How well do first-principles methods describe C8H16HgMnN12S8 (I-4)?

### Volume
| source | value | notes |
|---|---|---|
| r²SCAN+rVV10 | 13.08 Å³/atom | calculated |
| expt. | 13.79 Å³/atom | 293 K, diffraction |